{"formula": "fluorite-type TiH₂", "case": "+2.4% uniaxial strain along [111]", "xc": "r²SCAN", "lowest q = 0 optical phonon frequency ν_opt (minus sign if imaginary) [1/cm]": 1026}
{"formula": "Ni₃Ag₃Al₂", "sg": "Pmm2", "case": "+2% biaxial strain in the (001) plane", "xc": "GGA-PBE", "electronic density of states near the Fermi level (within about 0.2 eV) [states/eV per atom]": 0.599, "E_strained − E_unstrained [meV per atom]": 5.484, "mean biaxial stress (tension positive) [GPa]": 3.074}
{"formula": "CrHfF₆", "sg": "Fm-3m", "xc": "SevenNet-l3i5 (machine-learned potential)", "lowest q = 0 optical phonon frequency ν_opt (minus sign if imaginary) [1/cm]": -39.45}
{"formula": "ordered Ba₀.₅Sr₀.₅FCl", "sg": "R-3m", "xc": "PET-MAD-S 1.6 (machine-learned potential)", "remark": "without LO-TO splitting", "highest optical phonon frequency at Γ [1/cm]": 247}
{"formula": "CdZnO2", "sg": "P3m1", "case": "at 10 GPa", "xc": "PET-OMAD-S (machine-learned potential)", "V/N [Å³/atom]": 12.8}
{"formula": "CuAu-ordered In₀.₅Ga₀.₅Sb", "xc": "GGA-PBEsol", "E − E(R-3m) [meV per atom]": -104.4}
{"formula": "ordered MoTe₁.₅S₀.₅", "case": "two-dimensional crystal, +1.2% biaxial strain in its plane", "xc": "r²SCAN", "mean nearest-neighbour distance [angstrom]": 2.574, "vertical distance between the top and bottom atoms [angstrom]": 3.699, "shortest bond length from S to its first coordination sphere [angstrom]": 2.412, "first-shell S bond distance (max.) [angstrom]": 2.443}
{"formula": "Sb2Te3", "case": "sheet, +2% uniaxial strain in its plane, at right angles to a shortest lattice vector", "xc": "LDA", "electron effective mass [mₑ]": 0.10}
{"formula": "TiTaAl₆", "sg": "Cmmm", "case": "+3% biaxial strain in the (010) plane", "xc": "r²SCAN", "first-shell Ti bond distance (max.) [angstrom]": 2.886, "(010) out-of-plane strain [%]": -1.266}
{"formula": "HgZnSe2", "sg": "P63mc", "case": "P3m1 order with 50% unlike pairs", "xc": "GGA-PBE", "calculated electronic band gap [eV]": 0.00}
{"formula": "V₂AlO₄", "sg": "Imma", "xc": "SevenNet-0 (machine-learned potential)", "V/N [Å³/atom]": 10.8, "experiment": "V2AlO4 (Fd-3m): volume = 9.82 Å³/atom (diffraction)"}
{"formula": "ordered Hf₀.₅Zr₀.₅Si₂", "sg": "Amm2", "xc": "GGA-PBEsol", "remark": "doubtful: it includes the strain energy of another functional's geometry", "heat of formation [eV/atom]": -0.73}
{"formula": "alpha-Cr₂O₃", "xc": "GGA-PBEsol", "remark": "not the ground state", "V/N [Å³/atom]": 9.6, "experiment": "volume = 9.64 Å³/atom (298 K, diffraction)"}
{"formula": "Ca₂CoVO₆", "sg": "P4/mmm", "xc": "GGA-PBE", "a-axis lattice constant [angstrom]": 3.800, "c [angstrom]": 7.461, "crystallographic density D_x [g/cm^3]": 4.409, "mean nearest-neighbour distance [angstrom]": 2.012}
{"formula": "AlN", "xc": "MEAM (force field)", "V/N [Å³/atom]": 10.4, "experiment": "volume = 10.43 Å³/atom (diffraction)"}
{"formula": "Ge2SnTiO6", "sg": "P4/mmm", "xc": "SevenNet-0 (machine-learned potential)", "remark": "without LO-TO splitting", "highest optical phonon frequency at Γ [1/cm]": 865}
{"formula": "Hg₂O", "sg": "Pn-3m", "case": "at 2 GPa", "xc": "RPBE", "remark": "doubtful", "electronic density of states near the Fermi level (within about 0.2 eV) [states/eV per atom]": 0.225}
{"formula": "Mn₂HgS₃", "sg": "Imm2", "case": "no spin", "xc": "r²SCAN", "calculated electronic band gap [eV]": 0.00}
{"formula": "W2VS4Se2", "case": "sheet", "xc": "r²SCAN", "electronic density of states near the Fermi level (within about 0.2 eV) [states/eV per atom]": 0.213, "spin polarisation near the Fermi level [%]": -17.14, "maximum site-projected spin moment [μ_B]": 0.743}
{"formula": "MgCdGa", "sg": "I-4m2", "xc": "PET-MAD-S 1.6 (machine-learned potential)", "V/N [Å³/atom]": 23.2}
{"formula": "delta-Pd₂Al₃", "sg": "P-3m1", "xc": "EAM (force field)", "V/N [Å³/atom]": 17.7}
{"formula": "ordered In₀.₂₅Ga₀.₅Al₀.₂₅P", "sg": "Cm", "xc": "LDA", "V/N [Å³/atom]": 21.2}
{"formula": "NaLaSbI", "sg": "P4/mmm", "xc": "PBE+D3", "bulk modulus [GPa]": 39}
{"formula": "CsCl-type CsI", "sg": "Pm-3m", "case": "at 8 GPa", "xc": "SCAN", "electron effective mass [mₑ]": 0.40, "experiment": "CsI (CsCl type, Pm-3m) at ambient pressure: electron mass = 0.96 m_e (polaron mass)"}
{"formula": "ordered Cs₀.₅Rb₀.₅PbBr₃", "sg": "P4/mmm", "xc": "PBE+D3(BJ)", "remark": "doubtful: it includes the strain energy of another functional's geometry", "heat of formation [eV/atom]": -1.45}
{"formula": "Nb₃CN₂", "sg": "C2/m", "xc": "GGA-PBEsol", "shortest bond length from C to its first coordination sphere [angstrom]": 2.180, "first-shell C bond distance (max.) [angstrom]": 2.204}
{"formula": "ScZnInO₄", "sg": "R3m", "case": "+1% biaxial strain in the (0001) plane", "xc": "r2SCANh", "calculated lowest direct bandgap [eV]": 3.180}
{"formula": "CoCO3", "sg": "R-3c", "case": "-1.5% uniaxial strain along [0001]", "xc": "GGA-PBE", "magnetic moment [Bohr magnetons per atom]": 0.00}
{"formula": "HfSiO4", "sg": "Cmmm", "case": "at 3 GPa", "xc": "GGA-PBEsol", "V/N [Å³/atom]": 9.9, "experiment": "HfSiO4 (I41/amd) at ambient pressure: volume = 10.73 Å³/atom (diffraction)"}
{"formula": "BiInSb₄Te₉", "case": "two-dimensional crystal", "xc": "GGA-PBEsol", "remark": "doubtful: the k-points may have missed a band edge, or a crossing of bands", "valence band maximum below the vacuum level [eV]": 5.03}
{"formula": "CdCl₂", "sg": "R-3m", "case": "+4.5% shear strain between [0001] and [1-100]", "xc": "MACE-MPA-0+D3(BJ) (machine-learned potential)", "E_strained − E_unstrained [meV per atom]": 0.666, "shear stress τ [GPa]": 0.194}
{"formula": "In₃Ga₂AlP₆", "sg": "C222", "case": "on the lattice of In3Ga2AlAs6", "xc": "GGA-PBEsol", "bulk modulus [GPa]": 44}